Calculated properties

cubic dinickel orthosilicate [Fd-3m] by MS2 -> a-axis length 8.034 Å; vs lab value: a = 8.044 Å (spinel, single crystal, single-crystal X-ray diffraction)
calcium ferrite-type strontium indium oxide by vdW-DF-cx -> a-axis length 9.823 Å, b lattice parameter 3.283 Å, cell parameter along the c axis 11.521 Å; vs lab value: a = 9.809, b = 3.265, c = 11.449 Å (diffraction, on the paper's own axes)
tetragonal yttrium tetraboride [P4/mbm] by DFT-LDA -> a-axis length 7.007 Å, cell parameter along the c axis 3.957 Å; vs lab value: a = 7.09, c = 4.01 Å (tetragonal D1e)
hexagonal dicerium trioxide by r2SCAN meta-GGA -> a-axis length 3.870 Å, cell parameter along the c axis 6.067 Å; vs lab value: a = 3.892, c = 6.059 Å (trigonal A-type sesquioxide, 300 K, neutron powder diffraction)
FeB-type hafnium monosilicide by r2SCAN meta-GGA -> a-axis length 6.874 Å, b lattice parameter 3.771 Å, cell parameter along the c axis 5.228 Å; vs lab value: a = 6.889, b = 3.772, c = 5.223 Å (diffraction, on the paper's own axes)
monoclinic erbium trichloride [C2/m] by r²SCAN0 -> a-axis length 6.824 Å, b lattice parameter 11.788 Å, cell parameter along the c axis 6.581 Å, lattice angle β 109.66 degrees
alpha-titanium carbosilicide by r²SCAN0 -> a-axis length 3.046 Å, cell parameter along the c axis 17.549 Å; vs lab value: a = 3.07, c = 17.67 Å
monoclinic Ba6SbB3S12 [P2_1/c] by DFT (PBEsol) -> a-axis length 12.768 Å, b lattice parameter 20.903 Å, cell parameter along the c axis 8.278 Å, lattice angle β 101.50 degrees
monoclinic strontium monoaluminate by DFT (PBE) -> a-axis length 5.212 Å, b lattice parameter 8.915 Å, cell parameter along the c axis 8.545 Å, lattice angle β 93.57 degrees; vs lab value: a = 8.447, b = 8.816, c = 5.163 Å (diffraction, on the paper's own axes)
body-centered cubic elemental lithium by r²SCAN+rVV10 -> a-axis length 3.474 Å; vs lab value: a = 3.49 Å (bcc)
eitelite Na2Mg(CO3)2 by r²SCAN0 -> a-axis length 4.895 Å, cell parameter along the c axis 16.188 Å; vs lab value: a = 4.942, c = 16.406 Å (eitelite)
CdI2-type GeI2 [P-3m1] by rVV10 -> a-axis length 4.302 Å, cell parameter along the c axis 6.865 Å; vs lab value: a = 4.249 Å (CdI2 type)